TiNbC2 (space group P4/mmm); DFT-PBEsol; compression modulus 296 GPa
L10 AuCu; DFT-PBEsol; C33 176.1 GPa; C44 79.59 GPa; Voigt-Reuss-Hill Poisson ratio ν_VRH 0.409; speed of sound (longitudinal, polycrystalline) 3.760 km s⁻¹; transverse wave speed cT in a polycrystalline solid 1.473 km s⁻¹; Debye temperature ΘD from the average sound velocity 205.2 K
InAl2NAs2 (space group I-4m2); PET-OMat-S (machine-learned potential); volume 19.7 Å^3/atom
Tl (space group P63/mmc), at 0.5 GPa; PET-OMat-S (machine-learned potential); volume 31.0 Å^3/atom; vs experiment: Tl (P63/mmc) at ambient pressure: volume 28.57 Å³/atom (297 K, diffraction)
antifluorite lithium selenide, under uniaxial strain of -0.8% in the [001] direction; GW (G0W0 from PBE); calculated minimum direct energy gap 5.103 eV
fcc lanthanum; DFT-PBE; volume 36.8 Å^3/atom; vs experiment: volume 37.13 Å³/atom (diffraction)
alpha-tin (space group Fd-3m, No. 227), +1% biaxial strain parallel to (001); DFT-PBE; density of states N(E) averaged over approximately EF ± 0.2 eV 0.065 states/eV per atom; E(ε) − E(0) 1.261 meV/atom; mean in-plane stress σ∥ (positive = tensile) 0.546 GPa
rubidium azide (space group P4/mmm, No. 123), -1.5% biaxial strain parallel to (100); PET-MAD-S 1.6 (machine-learned potential); E(ε) − E(0) 1.407 meV/atom; mean in-plane stress σ∥ (positive = tensile) -0.830 GPa